Computed values

Formula  Symmetry  measured  Method  Volume [Å3/atom]
Ta5Al3C  P63/mcm  -  r2SCAN  15.4
glaserite-type tripotassium sodium diselenate  P-3m1  volume 16.29 Å³/atom (diffraction)  r2SCAN+rVV10  15.3